First-principles data

crystal & space group & system & functional & remark & result & measured \\
\hline
Ca₂SrP₂O₈ & #166 & under uniaxial strain of +1.2% in the [0001] direction & HSE06@PBE & - & calculated band-gap energy 7.45 eV & - \\
3R-MoSe₂ & - & -1% (0001) biaxial strain & GFN1-xTB (tight binding) & doubtful: it relaxed to a cell whose proportions differ from the given one's by over 8% & volume 19.8 Å^3/atom & - \\
ordered TiS₁.₅Se₀.₅ & #156 & - & LDA & doubtful: it includes the strain energy of another functional's geometry & E_form -1.23 eV per atom & - \\
Se & #152 & +1% (0001) biaxial strain & LDA & - & volume 23.3 Å^3/atom & unstrained Se (P3121): volume = 26.10 Å³/atom (diffraction) \\
Ti₄Co₇Ge₆ & #229 & +4.5% [110]/[001] shear strain & GGA-PBEsol & - & electronic DOS in a window of about ±0.4 eV centered on the Fermi energy 0.635 states/eV per atom; strain energy Es 9.719 meV atom⁻¹; σ_shear 5.420 GPa & - \\
Pb₂Sn₂I₇Br & - & atomically thin sheet & HSE06 & doubtful & ionisation energy 6.69 eV & - \\
Hf3TiO8 & C222 & - & r²SCAN & - & a 5.553 Å; unit-cell parameter b 10.29 Å; length of lattice vector c 5.559 Å; density 7.440 g/cc; nearest-neighbor distance averaged over all atoms 2.004 Å & - \\
TiSiO₄ & #113 & - & r2SCANh & - & calculated Eg (direct) 2.950 eV & - \\